crystal  symmetry  experiment  functional  volume per atom [A^3/atom]
MgZr2Zn  P4mm  -  MACE-MPA-0 (machine-learned potential)  20.6
YNi2Si2  I4/mmm  volume 14.97 Å³/atom (diffraction)  r2SCAN meta-GGA  14.8